Calculated properties

formula  symmetry  case  theory  remark  result  experimental value
PbRuNbLi  F-43m  -  DFT-PBEsol  -  V/N 16.0 Å³/atom  -
InGaAsSb  P2221  -  SevenNet-0 (machine-learned potential)  -  V/N 29.8 Å³/atom  -
SnMgN2  Cm  -  DFT-r2SCAN  -  m_e* 0.15 m_0  -
YNiPtB2C  Cmme  1 + 1 superlattice  DFT-HSE06  -  theoretical energy band gap 0.00 eV  -
Ca4SrBaSeTe5  C2/m  superlattice with a 2 + 2 repeat  DFT-HSE06  -  theoretical energy band gap 2.32 eV  -
Sn2Pb2TeSSe2  Cm  superlattice with a 2 + 2 repeat  optB88-vdW  doubtful: it includes the strain energy of another functional's geometry  formation energy per atom -0.51 eV atom⁻¹  -
A-type Y2O3  P-3m1  -  DFT-HSE06  -  polycrystalline shear modulus in the Voigt-Reuss-Hill approximation 49.73 GPa; Young's modulus (Voigt–Reuss–Hill average) 134.5 GPa; elastic stiffness constant C11 264.2 GPa; elastic stiffness constant C12 149.3 GPa; elastic stiffness constant C13 99.16 GPa; elastic stiffness constant C33 185.2 GPa  Y2O3 (Ia-3): shear modulus = 67 GPa, Young's modulus = 180 GPa (ceramic, 298 K, extrapolated to zero porosity)
AlPt3  Pm-3m  -  DFT-r2SCAN  -  formation energy per atom -0.73 eV atom⁻¹  AlPt3 (P4/mbm): formation enthalpy = -280 kJ/mol (quoted from the de Boer 1988 and Pretorius 1991 compilations)